Calculated properties

AgCuNiSn (F-43m) / DFT-PBE (remark: without LO-TO splitting) / highest optical phonon frequency at Γ: 168 1/cm
wurtzite HgTe, biaxial ε_∥ = +1.5%, (11-20) plane / DFT-PBEsol (remark: without LO-TO splitting) / highest optical phonon frequency at Γ: 130 1/cm [lab value: HgTe (zinc blende, F-43m): highest zone-centre phonon = 116 cm⁻¹ (film, 1.5 K, resonant Raman scattering)]
Mg2AsI (R3m), -3% uniaxial strain along [11-20] / DFT-PBEsol (remark: without LO-TO splitting) / highest optical phonon frequency at Γ: 346 1/cm
BaCaNb2O6 (P4/mmm) / MACE-MPA-0 (machine-learned potential) (remark: without LO-TO splitting) / highest optical phonon frequency at Γ: 620 1/cm
α-Sn (Fd-3m), uniaxially strained by +1.6% along [001], zero transverse strain / DFT-PBEsol (remark: without LO-TO splitting) / highest optical phonon frequency at Γ: 180 1/cm [lab value: Sn (diamond cubic (alpha-Sn), Fd-3m): highest zone-centre phonon = 198 cm⁻¹ (film, 300 K, Raman spectroscopy)]
orthorhombic SnGeO4 (Cmmm), biaxial ε_∥ = -3%, (010) plane / rigid-ion Morse (force field) (remark: without LO-TO splitting) / highest optical phonon frequency at Γ: 993 1/cm
MgCd2ZnSe4 (Pm) / MACE-MPA-0 (machine-learned potential) (remark: without LO-TO splitting) / highest optical phonon frequency at Γ: 250 1/cm
hcp In (P63/mmc) / DFT-r2SCAN (remark: without LO-TO splitting) / highest optical phonon frequency at Γ: 115 1/cm
orthorhombic Pd3Cd3Al2 (Pmm2) / PET-OMat-S (machine-learned potential) (remark: without LO-TO splitting) / highest optical phonon frequency at Γ: 278 1/cm
trigonal MgCd5S6 (P3m1) / DFT-PBEsol (remark: without LO-TO splitting) / highest optical phonon frequency at Γ: 362 1/cm
rhombohedral Ga5PAs3Sb (R3m) / DFT-PBEsol (remark: without LO-TO splitting) / highest optical phonon frequency at Γ: 344 1/cm
cubic SrF2 (Fm-3m) / DFT-PBE (remark: without LO-TO splitting) / highest optical phonon frequency at Γ: 272 1/cm [lab value: highest zone-centre phonon = 383 cm⁻¹ (fluorite, 300 K)]
Mg2SnGeO6 (R3) / rigid-ion Morse (force field) (remark: without LO-TO splitting) / highest optical phonon frequency at Γ: 805 1/cm
rhombohedral CdZnS2 (R3m) / Stillinger-Weber (force field) (remark: without LO-TO splitting) / highest optical phonon frequency at Γ: 448 1/cm
delta-YH2 (Fm-3m) / PET-MAD-S 1.6 (machine-learned potential) (remark: without LO-TO splitting) / highest optical phonon frequency at Γ: 1036 1/cm
rock-salt TlBr (Fm-3m), uniaxial [001] strain of -1.2% / DFT-PBE (remark: without LO-TO splitting) / highest optical phonon frequency at Γ: 53 1/cm [lab value: unstrained TlBr (Pm-3m): zone-centre TO phonon = 43 cm⁻¹ (infrared reflectivity oscillator fit)]
tetragonal As2S2Te (I41md) / MACE-MPA-0+D3(BJ) (machine-learned potential) (remark: without LO-TO splitting) / highest optical phonon frequency at Γ: 362 1/cm
zinc-blende AlP / PET-OMat-S (machine-learned potential) (remark: without LO-TO splitting) / highest optical phonon frequency at Γ: 428 1/cm [lab value: zone-centre TO phonon = 54.5 meV (zincblende)]
orthorhombic Ge3Si5 (Amm2), uniaxially strained by -2.4% along [010], zero transverse strain / DFT-r2SCAN (remark: without LO-TO splitting) / highest optical phonon frequency at Γ: 495 1/cm
orthorhombic As2Se5 (Fdd2) / PET-OMAD-S (machine-learned potential) (remark: without LO-TO splitting) / highest optical phonon frequency at Γ: 282 1/cm
tetragonal Cd2HgTe3 (I-4m2) / PET-OMAD-S (machine-learned potential) (remark: without LO-TO splitting) / highest optical phonon frequency at Γ: 147 1/cm
tetragonal NaZnP (P4/nmm) / DFT-PBEsol (remark: without LO-TO splitting) / highest optical phonon frequency at Γ: 296 1/cm
HfS2, two-dimensional structure / DFT-PBEsol (remark: without LO-TO splitting) / highest optical phonon frequency at Γ: 330 1/cm
CaH2O2, two-dimensional structure / DFT-r2SCAN (remark: without LO-TO splitting) / highest optical phonon frequency at Γ: 3879 1/cm